r2SCAN+rVV10 predicts that the rubidium manganese iodide Rb2MnI4 [I4/mmm, no. 139] (-0.75% biaxial strain in the (001) plane) has a magnetic moment per atom of 0.00 Bohr magnetons per atom.
optPBE-vdW predicts that Fr2MoAgBr6 [Fm-3m] has a bulk modulus B0 of 26 GPa.
When Sr3P2 (phase not stated) is measured, the formation enthalpy is -152 kcal/mol, or -1.32 eV/atom (298 K). optPBE-vdW gives strontium phosphide [C2/m, no. 12] a formation energy from the elements of -1.17 eV/atom.
BEEF-vdW gives Ti3MoCuNi intermetallic [I4/mmm, no. 139] an atomic volume of 14.9 A^3/atom.
PBEsol+DMFT gives Ti2Si3C5 [R3m, no. 160] a long-time d-shell moment in the paramagnet (maximum over sites) of 0.031 Bohr magnetons and a highest instantaneous on-site magnetic moment of the d electrons of 1.476 Bohr magnetons.
r2SCAN+D3(BJ) predicts that the scandium indium sulfide ScInS3 [Cmc2_1, no. 36] has a frequency of the lowest Γ-point optical mode (negative values denote imaginary frequencies) of 46.14 cm^-1.
HSE06 predicts that Li2MgGeSeS3 [P1] has a calculated band gap of 3.81 eV.
PBEsol predicts that Ti2Ru3Bi2 intermetallic [R3m, no. 160] has an elastic constant C33 of 257.8 GPa, an elastic constant C44 of 65.69 GPa, a ν_VRH of 0.326, a vL (polycrystal) of 4.882 km/s, a polycrystalline transverse sound velocity of 2.483 km/s and an elastic Debye temperature θD of 319.2 K.
PBEsol on HSE06 bands+SOC predicts that MgZnO2 [P4/mmm] (-0.5% uniaxial strain along [110]) has a spherically averaged electron mobility μn (300 K) of 317.8 cm²/(V s), an electron mobility μe in the loading direction at T = 300 K of 323.1 cm²/(V s) and a μn (⊥ stress, avg., 300 K) of 315.1 cm²/(V s).
LDA+SOC predicts that Co2Pt2CuAl [P4mm] has a calculated band gap of 0.00 eV.
LDA predicts that tetragonal SiS2 [I-42d] (+2.25% shear strain between [110] and [001]) has a ΔE vs. the undeformed cell of 1.373 meV atom⁻¹ and a shear stress σs of 0.956 GPa.
LDA predicts that Sb2O2Se [I4/mmm, no. 139] has a frequency of the lowest Γ-point optical mode (negative values denote imaginary frequencies) of -53.75 cm^-1.
WC gives GaBr2I [P63/mmc] (-1.5% biaxial strain in the (11-20) plane, other dimensions held) a ΔE vs. the undeformed cell of 2.838 meV atom⁻¹ and a mean in-plane stress (negative in compression) of -0.770 GPa.
Experimentally, Se (P3221) at ambient pressure has a smallest direct gap of 1.95 eV (at an unstated temperature). LDA (VWN) gives cyclohexaselenium (selenium) (at 2 GPa) a calculated minimum direct band gap of 1.194 eV.
r2SCAN predicts that ScCo2In intermetallic [Cmmm, no. 65] has an a of 6.003 Å, a length of lattice vector b of 6.005 Å, a cell parameter along the c axis of 3.240 Å, a density ρ of 7.896 g cm⁻³, a mean distance to the closest neighbouring atom of 2.670 Å and a mean nearest-neighbour (NN) distance of indium for a coordination number of 14 of 2.846 Å.
Measurements on AlAs (F-43m) find a thermal conductivity of 84 W/(m K) (sphalerite, 300 K). PBEsol predicts that zinc-blende AlAs [F-43m] has a directionally averaged lattice thermal conductivity κL at 300 K of 72.55 W m-1 K-1 and a κl,avg (300 K, no isotope scattering) of 72.55 W m-1 K-1.
r2SCAN predicts that CdAl4As4S [R3m, no. 160] (-0.75% biaxial strain in the (0001) plane) has a ΔE vs. the undeformed cell of 1.361 meV atom⁻¹ and a mean in-plane stress (negative in compression) of -1.206 GPa.
PBEsol predicts that Sr2WMoO8 [I-4] has a bulk modulus B0 of 71 GPa.
r2SCAN predicts that ZrTiPd intermetallic [P4/nmm, no. 129] has a frequency of the lowest Γ-point optical mode (negative values denote imaginary frequencies) of 82.79 cm^-1.
SevenNet-0 (machine-learned potential) predicts that ordered MgLaAgSi0.5Ge1.5 [C2, no. 5] has a Voigt–Reuss–Hill shear modulus of 22.60 GPa, an E_Hill of 61.10 GPa, a highest zone-center phonon frequency of the computed cell of 328.6 cm^-1, a mixing energy relative to MgLaAgSi2 and MgLaAgGe2 in the I-4m2 structure of 3.908 meV atom⁻¹, a ν_VRH of 0.352 and a vL (polycrystal) of 4.018 km/s.
As measured, LaSi2 (tetragonal, I41/amd) has a band gap of 0 eV (a metal, no gap). SOGGA predicts that lanthanum disilicide [P6_3mc, no. 186] has a calculated band gap of 0.00 eV.
PBEsol gives CuZr2 intermetallic [C2/m, no. 12] (remark: without LO-TO splitting) an ω_max(Γ) of 243 cm^-1.
EAM (force field) gives Ni2Al intermetallic [Cmc2_1, no. 36] (at 10 GPa) a frequency of the lowest Γ-point optical mode (negative values denote imaginary frequencies) of 58.67 cm^-1.
PBEsol predicts that diiron silicide [P-3m1, no. 164] (+1% biaxial strain in the (0001) plane) has a density of states within about 0.2 eV of the Fermi energy of 0.579 states/eV per atom, a near-EF spin polarization of 52.26 %, a max. atomic spin moment ms of 2.564 Bohr magnetons, a ΔE vs. the undeformed cell of 3.495 meV atom⁻¹ and a mean in-plane stress (negative in compression) of 5.341 GPa.